PET-OMAD-S (machine-learned potential) run on Ga3BP4 (I-42m, tetragonal), I-42m ordered phase finished: polycrystalline longitudinal sound velocity = 6.447 km s⁻¹, polycrystalline shear wave velocity = 3.704 km s⁻¹, θ_D from elastic constants = 471.4 K
SevenNet-l3i5+D3(BJ) (machine-learned potential) run on CaTe2O5 (C2/c) finished: ΔE_f = -1.70 eV per atom
HSE06+D3(BJ) run on HfSnS3Se (Cm, monoclinic) finished: calculated smallest valence-to-conduction band gap at the same k-point = 1.179 eV
DFT (PBEsol) run on CrGa2Sb2 (Ibam, orthorhombic) finished: calculated bandgap energy = 0.00 eV
PBEsol+DMFT run on TaRh2Al5 (I4/mmm, tetragonal), P = 6 GPa finished: maximum long-time d-shell magnetic moment in the paramagnetic phase = 0.033 Bohr magnetons, largest instantaneous d-electron local moment = 1.092 Bohr magnetons, quasiparticle mass enhancement factor m*/m_b = 1.041
DFT (PBEsol) run on FePtNi3 (Imm2, orthorhombic) finished: magnetic moment = 0.99 μ_B/atom
SevenNet-l3i5 (machine-learned potential) run on TiSiO4 (F-43m, cubic) finished: bulk modulus B = 105 GPa
PET-OMat-S (machine-learned potential) run on IrRh5Al8 (P2/m, monoclinic), (001)-plane biaxial strain: +0.75% finished: total energy per atom referenced to zero strain = 1.348 meV per atom, average in-plane stress (tensile positive) = 1.865 GPa
HSEsol run on Pt2Ni3Pb4 (P3m1, trigonal), P = 9 GPa finished: calculated bandgap energy = 0.00 eV
DFT-LDA run on Fe9Co2Ni (P4/mmm, tetragonal) finished: electronic density of states near the Fermi level (within about 0.4 eV) = 0.986 states/eV per atom, spin polarisation in the vicinity of the Fermi level = -23.13 %, largest local magnetic moment (spin contribution) = 2.520 Bohr magnetons
PET-OMat-S (machine-learned potential) run on CoNi5Cu4 (P4/mmm) finished: Hill shear modulus = 74.02 GPa, polycrystalline Young's modulus (Hill) = 195.2 GPa, elastic modulus C11 = 304.4 GPa, elastic modulus C12 = 81.62 GPa, elastic modulus C13 = 152.4 GPa, elastic modulus C33 = 231.4 GPa
DFT (PBEsol) run on NiCu2Sn4 (R-3m, rhombohedral), (0001)-plane biaxial strain: -4.5% finished: V/N = 18.4 Å³ per atom
r2SCAN meta-GGA run on Ca3HfZrO7 (I4mm, tetragonal), lattice fixed to that of Ca3HfTiO7 finished: calculated smallest valence-to-conduction band gap at the same k-point = 4.119 eV
DFT (PBEsol) run on BaZnO2 (P3121), +1% uniaxial strain along [0001] finished: V/N = 16.6 Å³ per atom; vs measured: unstrained BaZnO2 (P3121): volume 16.84 Å³/atom (diffraction)
HSE06 hybrid DFT run on Zr3GeO8 (I-42m) finished: lattice constant a = 5.003 Å, unit-cell edge length c = 10.46 Å, calculated density = 6.019 g/cm3, mean nearest-neighbour (NN) spacing = 1.940 Å, smallest first-neighbour distance of zirconium = 2.042 Å, maximum first-shell Zr–neighbour separation r_max = 2.232 Å; vs measured: a = 5.005, c = 10.55 Å (neutron diffraction)
HSE06 hybrid DFT run on Pb3MgS4 (Pmn2_1, orthorhombic) finished: calculated density = 6.364 g/cm3, mean nearest-neighbour (NN) spacing = 2.657 Å, lattice constant a = 11.46 Å, unit-cell parameter b = 5.945 Å, unit-cell edge length c = 5.929 Å, mean distance between the magnesium site and the 6 closest atoms = 2.856 Å
r2SCAN meta-GGA run on InGaSSe, atomically thin sheet, isotropic in-plane strain of -0.75% finished: hole effective mass (harmonic mean over directions) = 0.678 m_e, total energy per atom referenced to zero strain = 0.922 meV per atom, mean in-plane 2D stress (positive = tensile) = -0.336 N/m
MACE-MPA-0 (machine-learned potential) run on Fe14MnCo (I4/mmm, tetragonal) finished: frequency of the lowest Γ-point optical mode (negative values denote imaginary frequencies) = 154.3 cm⁻¹
SCAN+rVV10 run on Sc3UCo6Ge2 (P3m1), +2% biaxial strain in the (0001) plane finished: electronic density of states near the Fermi level (within about 0.4 eV) = 0.904 states/eV per atom
r2SCAN meta-GGA run on TaPb2 (Fddd, orthorhombic) finished: lattice constant a = 5.861 Å, unit-cell parameter b = 9.989 Å, unit-cell edge length c = 19.87 Å, calculated density = 13.60 g/cm3, mean nearest-neighbour (NN) spacing = 2.949 Å, smallest first-neighbour distance of lead = 2.948 Å
DFT (PBEsol) run on Sr2CuH6 (P-3m1) finished: bulk modulus B = 54 GPa
HISS run on ZrCo5Al2 (R-3m, rhombohedral) (remark: doubtful: the run may have ended in a false, metastable or unconverged electronic or spin state) finished: V/N = 14.3 Å³ per atom
r²SCAN+rVV10 run on MoVTe4 (P-3m1), +1% biaxial strain in the (0001) plane finished: V/N = 26.4 Å³ per atom
HSE06+D3 run on CSe2 (P4_2/mnm, tetragonal), P = 3 GPa (remark: without LO-TO splitting) finished: highest phonon wavenumber at q = 0 (without LO–TO splitting) = 1312 cm⁻¹